Calculated properties

## AuPd5Sn6 (P-3m1, no. 164)
r²SCAN results
heat of formation: -0.4 eV per atom

## K5HF4 (R-3m, no. 166)
HSE06 results
heat of formation: -2.3 eV per atom

## AgSn2Sb (R-3m, no. 166), (0001) plane strained biaxially by -1.5%
r²SCAN results
near-Fermi-level density of states (DOS, window half-width ≈ 0.2 eV): 0.384 states/eV per atom
mean Fermi velocity ⟨v_F⟩: 10.30 10⁵ m/s
strain energy E_s: 1.828 meV/atom
average in-plane normal stress (+ tensile, − compressive): -0.660 GPa

## D03 triiron aluminide
vdW-DF-cx results
remark: doubtful: it includes the strain energy of another functional's geometry
heat of formation: -0.2 eV per atom
experimental value: formation enthalpy = -78 kJ/mol (assessed experimental data)

## Ti5WCo4 (P4/mmm, no. 123)
EAM (force field) results
volume per atom: 15 A^3/atom

## RhCo5 (P-62m)
r²SCAN results
K_0: 233 GPa

## MgNa2SnS4 (P-42m), on the lattice of MgAg2SnS4
SOGGA results
remark: doubtful
directional harmonic mean hole mass ⟨1/m_h*⟩⁻¹: 1.869 m0

## Na4BaAs2 (R-3m, no. 166), (10-10) plane strained biaxially by +3%
PBEsol results
volume per atom: 28 A^3/atom

## NiCu5 (R32, no. 155)
PET-OMat-S (machine-learned potential) results
volume per atom: 12 A^3/atom

## Fe2Pt5Zn (I4/mmm, no. 139), magnetic moments reversed on every other (001) plane
HSE12 results
total magnetic moment per atom: 0.0 μ_B/atom

## C7H5NTe5 (P-1, no. 2)
LDA results
remark: doubtful: the cells may differ in a second way, such as a distortion that only some of them made, so their differences needn't come from the stated change
calculated minimum direct band gap: 0.402 eV

## Ag2CaCl4 (C2/m)
PET-OMAD-S (machine-learned potential) results
volume per atom: 25 A^3/atom

## Heusler VFe2Al, (001) plane strained biaxially by +0.5%
PBEsol results
near-Fermi-level density of states (DOS, window half-width ≈ 0.2 eV): 0.106 states/eV per atom
strain energy E_s: 0.835 meV/atom
average in-plane normal stress (+ tensile, − compressive): 2.449 GPa

## CuAg2O (C2/m, no. 12)
PBEsol results
near-Fermi-level density of states (DOS, window half-width ≈ 0.2 eV): 0.259 states/eV per atom

## magnesium boronitride (Mg3BN3) (P4/mmm, no. 123), (001) plane strained biaxially by -2%
PBEsol results
optical transition energy (median): 6.646 eV
strain energy E_s: 8.300 meV/atom
average in-plane normal stress (+ tensile, − compressive): -6.365 GPa

## YRhH6 (R-3m, no. 166)
PET-OMat-S (machine-learned potential) results
heat of formation: -0.4 eV per atom

## ordered SnS0.2Se0.6Te0.2 (I4mm, no. 107), -1% uniaxial deformation along [001]
PBEsol results
volume per atom: 27 A^3/atom

## Fe3As2O8 (P-1, no. 2), (001) plane strained biaxially by -1%
HSE06 results
calculated VBM–CBM gap: 2.4 eV

## AlAg3 (Pm-3m)
r2SCAN+SOC results
calculated VBM–CBM gap: 0.0 eV

## Zr2Pd7 (C2/m)
MACE-MPA-0 (machine-learned potential) results
lowest Γ-point phonon frequency excluding acoustic modes (imaginary reported as negative): -88.82 cm^-1

## yttrium diselenide (YSe2) (P4/nmm, no. 129)
PBEsol+SOC results
near-Fermi-level density of states (DOS, window half-width ≈ 0.2 eV): 0.162 states/eV per atom

## Sc2V2O7 (C2/m, no. 12), FM ordering
HSE06 results
calculated VBM–CBM gap: 1.3 eV

## chromium tritelluride (CrTe3) (P2_1/m, no. 11)
PBEsol+DMFT results
max. long-lived d moment (PM state): 2.543 Bohr magnetons
largest unscreened (instantaneous) d-shell local moment: 2.981 Bohr magnetons

## C6H6N2OS2 (P21), at 1 GPa
SevenNet-0+D3(BJ) (machine-learned potential) results
remark: doubtful: it relaxed to a cell whose proportions differ from the given one's by over 8%
lowest Γ-point phonon frequency excluding acoustic modes (imaginary reported as negative): 61.89 cm^-1